DFT results

PBE+D3(BJ) run on indium monotelluride (InTe) [C2/m, No. 12], (010) face, 4.5 Å film finished: VBM depth below vacuum = 5.09 eV
RPBE run on SnO2 [P42/nmc], (100) surface, 7.2 Å film finished: VBM depth below vacuum = 6.58 eV; vs measured: SnO2 (P42/mnm): ionisation energy 7.9 eV
DFT (LDA) run on beta-TaNO [P21/c, No. 14], (001) face, 10.1 Å film finished: VBM depth below vacuum = 7.19 eV
optB88-vdW run on cubic zinc sulfide, (110) face, 15.1 Å film finished: VBM depth below vacuum = 6.26 eV; vs measured: ionisation energy 7.5 eV ((110) face, photoemission)
PBE0@PBE run on BiSbSTe2 [Pm, No. 6], (010) face, 14.7 Å film finished: VBM depth below vacuum = 5.45 eV
RPBE run on lithium metagermanate (Li2GeO3) [Cmc21, No. 36], (110) face, 4.8 Å film finished: VBM depth below vacuum = 5.41 eV
rev-vdW-DF2 run on MoSSe [Cm, No. 8], 2D form, 2 layers (remark: doubtful) finished: VBM depth below vacuum = 5.51 eV
PBE+D4 run on Bi3SbS2Te4 [Cm], (010) surface, 6.3 Å film finished: VBM depth below vacuum = 4.85 eV
AM05 run on AlGa3N4 [P3m1, No. 156], (11-20) face, 7.9 Å film finished: VBM depth below vacuum = 5.64 eV
r2SCAN+D3(BJ) run on indium arsenide (InAs), (110)-oriented slab, about 9 Å thick finished: VBM depth below vacuum = 5.16 eV
DFT (LDA) run on Mo2SeS3, sheet finished: VBM depth below vacuum = 6.00 eV
HSE06@PBE run on Sb2Te2Se, 2D form (remark: doubtful) finished: VBM depth below vacuum = 5.21 eV